DFT results

Cu3CdTi4O12 in Im-3 by revPBE+D3 (remark: in its own antiferromagnetic order) → magnetization M 0.00 μB per atom
Er-211 (Er-211) by BLYP (remark: in its own antiferromagnetic order; 4f moments left out) → magnetization M 0.00 μB per atom
cubanite (CuFe2S3) in Pnma by revTPSS (remark: in its own antiferromagnetic order) → magnetization M 0.00 μB per atom
pseudo-hollandite TlCr5Se8 by revPBE+D3 (remark: D3 may have made this false; in its own antiferromagnetic order) → magnetization M 0.00 μB per atom
rock-salt NbC in Fm-3m by HSEsol → magnetization M 0.00 μB per atom
alpha-manganic oxide in #61 by r2SCAN+rVV10 (remark: in its own antiferromagnetic order) → magnetization M 0.00 μB per atom
BaFe2Se3 in #62 by BLYP (remark: in its own antiferromagnetic order) → magnetization M 0.00 μB per atom
monoclinic double perovskite Sr2YbNbO6 by r2SCAN0 (remark: in its own antiferromagnetic order) → magnetization M 0.00 μB per atom
CsOs2O6 in Fd-3m by HSE → magnetization M 0.03 μB per atom
cubic perovskite barium iridium trioxide by vdW-DF-cx → magnetization M 0.00 μB per atom [measured: BaIrO3 (9-layer polytype, C2/m): saturation moment per atom 0.006 μB (5 K, magnetisation)]
zinc manganese oxide in #141 by optB88-vdW (remark: in its own antiferromagnetic order) → magnetization M 0.00 μB per atom
gamma-Ni31Si12 by GGA-PBEsol → magnetization M 0.00 μB per atom